Calculated properties

compound  space group  system  experiment  method  remark  result
C1 Mn3 Pd1  Pm-3m  -  -  N12  not the ground state  magnetic moment 1.6 Bohr magnetons per atom
wurtz-stannite MgCu2SiS4  -  biaxially strained by +1.5% in the (001) plane  -  r2SCAN  -  lowest ω_opt(Γ) (< 0 if imaginary) 61.01 cm⁻¹; average electronic part of the relative permittivity 5.980; orientationally averaged refractive index in the long-wavelength limit 2.445
Bi1 Mg1 O3  R-3  -  -  r²SCAN+D4  -  directional harmonic mean hole mass ⟨1/m_h*⟩⁻¹ 1.708 mₑ
2H-barium nickel trioxide  -  biaxially strained by +2% in the (0001) plane  -  r2SCAN  without LO-TO splitting  top zone-centre optical mode 641 cm⁻¹
Ge1 Ti3  I4/mmm  -  -  PET-OMat-S (machine-learned potential)  -  volume 16 Å³/atom
Pb2 S2 Se1 Sn1  P3m1  -  -  PBEsol  -  compression modulus 58 GPa
cubic CaZrF6  Fm-3m  +2.4% biaxial strain in the (001) plane  -  MACE-MPA-0 (machine-learned potential)  -  volume 21 Å³/atom
Pt3CdAg  P2/m  -  -  vdW-DF3-opt2  -  electronic DOS in a window of about ±0.4 eV centered on the Fermi energy 0.600 states/eV per atom; mixing energy relative to Pt3Ag2 and Pt3Cd2 in the R-3m structure -38.42 meV/atom
Cs1 Li1 S1  P4/nmm  -  -  PET-OMAD-S (machine-learned potential)  -  isotropic shear modulus μ (Hill approximation) 15.84 GPa; VRH Young's modulus 38.24 GPa; elastic stiffness constant C11 46.69 GPa; elastic stiffness constant C12 12.36 GPa; elastic stiffness constant C13 14.33 GPa; elastic stiffness constant C33 26.35 GPa
vanadium(II) selenide (VSe)  P63/mmc  biaxially strained by -1.6% in the (0001) plane  -  r2SCAN  not the ground state  lowest ω_opt(Γ) (< 0 if imaginary) 156.5 cm⁻¹
HfZrN2  P63/mmc  -  -  r2SCAN  doubtful  300 K lattice-scattering resistivity in the basal plane 58.75 μΩ-cm; phonon-induced electrical resistivity in the c direction at 300 K 22.70 μΩ-cm; electron-phonon interaction constant lambda 0.109; conduction-electron mean free path at 300 K 23.61 nm
Cu3Au-type Ni3Mn  -  -  volume = 11.60 Å³/atom (diffraction)  LAK  -  volume 12 Å³/atom
Al3 As2 Sb1  P3m1  biaxially strained by +1% in the (0001) plane  -  r2SCAN  -  out-of-plane strain normal to (0001) -0.480 %
Ag4 Ru1  R-3m  lattice fixed to that of RuPt4  -  r2SCAN  doubtful  magnetic moment 0.3 Bohr magnetons per atom
Al1 Mg2 Na1 S4  I-42m  -  -  PET-MAD-S 1.6 (machine-learned potential)  -  compression modulus 52 GPa
Cu1 Mo1 Zn1  P4mm  lattice fixed to that of MoIrZn  -  r²SCAN+SOC  -  calculated band-gap energy 0.0 eV
Ba2 Ca1 Sr1  Cmm2  -  -  PET-MAD-S 1.6 (machine-learned potential)  -  formation energy from the elements 0.0 eV per atom
LaAuZnP2  P3m1  -  -  r²SCAN+D3(BJ)-ATM  -  volume 21 Å³/atom
Gd1 O2 Sc1  R-3m  under 8 GPa  -  HSE06  -  calculated band-gap energy 0.0 eV
Pd2CuSn  Fmmm  -  -  r2SCAN  -  volume 15 Å³/atom
Cd1 Mg1 Se2  P-4m2  biaxially strained by -1.5% in the (100) plane  -  r2SCAN  -  calculated band-gap energy 1.9 eV
Ga2 P1 Sb1  Cm  -  -  PBEsol  without LO-TO splitting  top zone-centre optical mode 352 cm⁻¹
C2 Ge1 Si11  R3m  -  -  SevenNet-0 (machine-learned potential)  -  compression modulus 82 GPa
Ag2 S3 Te1  Cc  -  volume = 22.90 Å³/atom (diffraction)  PBEsol  -  volume 22 Å³/atom
InSbSeTe2  C2/m  +2% uniaxial strain along [010]  -  BEEF-vdW  -  ΔE vs. the undeformed cell 1.745 meV/atom; σ (uniaxial, tension positive) 0.849 GPa
Cd1 Li2 S2 Se1 Si1 Te1  P1  -  -  PET-MAD-S 1.6 (machine-learned potential)  -  compression modulus 39 GPa
ScTaIr2  Cmmm  -  -  HSE06  doubtful: it includes the strain energy of another functional's geometry  formation energy from the elements -0.9 eV per atom
Cd1 S4 Zn3  R3m  under 0.5 GPa  -  SevenNet-0 (machine-learned potential)  without LO-TO splitting  top zone-centre optical mode 302 cm⁻¹
Pd1 Pt1 S8 Sn2  P-1  biaxially strained by +1.2% in the (100) plane  -  rev-vdW-DF2  -  volume 21 Å³/atom
Ag3 Al1 Ga2 Se6  C2  -  -  PBEsol  -  v_t (polycrystal) 1.812 km/s; θ_D from elastic constants 210.1 K
C4 Ti1 W3  P-6m2  -  -  HSE06  -  magnetic moment 0.1 Bohr magnetons per atom
zirconium disulphide (ZrS2)  R-3m  biaxially strained by +1% in the (0001) plane  unstrained ZrS2 (phase not stated): band gap = 1.7 eV (bulk)  evGW@r²SCAN  -  calculated band-gap energy 2.1 eV